Computed values

| formula | space group | case | theory | remark | result | experimental value |
|---|---|---|---|---|---|---|
| CuInTe2 | I-42d | - | DFT-r2SCAN | - | volume 30.3 Å³ per atom | volume = 29.33 Å³/atom (diffraction) |
| scandium oxide | R-3c | fixed In2O3 cell | DFT-PBEsol | - | computed smallest direct gap 3.947 eV | unstrained Sc2O3 (bixbyite, Ia-3): band gap = 6.3 eV |
| Ca2Mn2N | P4/mmm | under biaxial strain of +0.5% in the (001) plane | CHGNet 0.3.0 (machine-learned potential) | - | energy relative to the unstrained cell 0.192 meV/atom; mean in-plane stress, positive in tension 0.394 GPa | - |
| Ti2HfMoC4 | C2/m | - | DFT-r2SCAN | - | density of states within about 0.2 eV of the Fermi level 0.319 states/eV per atom | - |
| zinc-blende cobalt mononitride | - | -3.6% [111] uniaxial strain, lateral dimensions fixed | DFT-PBE | - | mean distance to the nearest neighbour 1.801 Å; shortest distance from Co to its first shell of neighbours 1.801 Å; longest distance from Co to its first shell of neighbours 1.823 Å | - |
| CoCu | P4/nmm | - | PET-OMat-S (machine-learned potential) | - | shear modulus (Hill average) 68.38 GPa; Young's modulus (Hill average) 179.9 GPa; elastic constant C11 276.6 GPa; elastic constant C12 75.69 GPa; elastic constant C13 137.7 GPa; elastic constant C33 204.9 GPa | - |
| 2H-tungsten diselenide | - | under +3% shear between [1-100] and [0001] | DFT (LDA) | - | hole mass (harmonic mean over directions) 0.837 m_e | WSe2 (1H monolayer, P63/mmc): hole mass = 0.4 m_e (monolayer, doped, scanning SET compressibility) |
| HgZn5STe5 | P3m1 | - | PET-MAD-S 1.6 (machine-learned potential) | - | volume 28.1 Å³ per atom | - |
| CSiO4 | P321 | - | PBE0 | - | computed smallest direct gap 8.758 eV | - |
| SnPbSi6 | P-42m | fixed SnGeSi6 cell | SevenNet-l3i5 (machine-learned potential) | without LO-TO splitting | top optical phonon 496 cm⁻¹ | - |
| In3Ga2P3As2 | Imm2 | +0.75% biaxial strain in the (010) plane | DFT (LDA) | - | energy relative to the unstrained cell 1.192 meV/atom; mean in-plane stress, positive in tension 1.073 GPa | - |
| α-titanium trichloride | - | - | rev-vdW-DF2 | - | net moment 0.25 μB per atom | - |
| zinc-blende Si0.5Ge0.5 | F-43m | - | DFT (LDA) | - | energy relative to the Cm structure 3.25 meV/atom | - |
| TiPdSi2 | Pmn21 | -4.5% biaxial strain in the (001) plane | DFT-PBEsol | - | computed band gap 0.00 eV | - |
| Nb2ReS6 | - | 2D sheet | BLYP | - | energy of formation -1.00 eV per atom | - |
| ordered Cd0.5Zn0.5O | R-3m | at 12 gigapascals | DFT-PBEsol | - | volume 10.5 Å³ per atom | - |
| Fe2AlF9 | P-3m1 | - | PBE+U | - | largest spin moment on one atom 4.440 μB | - |
| NaBaZrBiO6 | F-43m | under biaxial strain of +0.5% in the (001) plane | HSE06@PBE | - | computed band gap 3.07 eV | - |
| orthorhombic silicon diselenide | - | - | PBE+D3(BJ) | - | mean electron mass 0.59 electron masses | - |
| Hf2Ti2AlN3 | P-3m1 | at 8 gigapascals | DFT-PBEsol | - | volume 11.8 Å³ per atom | - |
| Ta4C3N | Fmm2 | under +1.12% shear between [100] and [010] | DFT-PBE | - | density of states at the Fermi level 0.616 states/eV per atom; shear stress 1.310 GPa | - |
| NiO | R-3m | +3.6% shear strain between [11-20] and [1-100] | MACE-MPA-0 (machine-learned potential) | - | highest zone-centre vibration of the computed cell 468.3 cm⁻¹; energy relative to the unstrained cell 4.522 meV/atom; shear stress 4.185 GPa | - |
| ordered GaP0.25As0.5Sb0.25 | R3m | under biaxial strain of +3% in the (0001) plane | GFN1-xTB (tight binding) | - | energy relative to the unstrained cell 15.40 meV/atom; mean in-plane stress, positive in tension 3.155 GPa | - |
| ordered Na0.25Li0.75H | Pmmm | under biaxial strain of +0.75% in the (100) plane | mBJ | - | mean electron mass 0.54 electron masses | - |